DFT results

Y4PdCu2Zn, (11-20)-oriented film, around 7 Å thick, {110} surface in the parent cubic setting by hybrid DFT (HSE06) -> density of states within about 0.2 eV of the Fermi level 0.683 states/eV per atom
SrIrZn2 (No. 194), (10-10) slab, 3.7 Å thick film by hybrid DFT (HSE06) -> work function 3.78 eV
Sc2AsSb (No. 194) by rMS-RPBEl (remark: doubtful) -> density of states within about 0.4 eV of the Fermi level 0.226 states/eV per atom
La5In3 (I4/mcm), (101) surface, 5.5 Å film by DFT (r2SCAN) -> work function 2.90 eV
sillimanite (Al2SiO5) (Pnma), Ag substituting for Al (4-fold site), 1 in 16 by DFT (LDA) -> theoretical widest gap near the Fermi level 4.191 eV, theoretical gap between filled and empty levels 0.584 eV [measured: undoped Al2SiO5 (Pnma): band gap = 9.1 eV (single crystal, XPS valence edge plus core-level electron energy loss onset)]
NiCu2Al (No. 119), (100) slab, 5.4 Å thick film by DFT-PBEsol (remark: doubtful) -> density of states within about 0.2 eV of the Fermi level 0.509 states/eV per atom
BaCo2Ga5 (No. 71), (010) slab, 13.7 Å thick film by hybrid DFT (HSE06) -> theoretical band gap 0.00 eV
Hf5SnSb2 (No. 15), aluminum replacing tin (Al_Sn), 1 in every 4 substituted by r2SCAN+D3(BJ)-ATM -> substitution energy -0.70 eV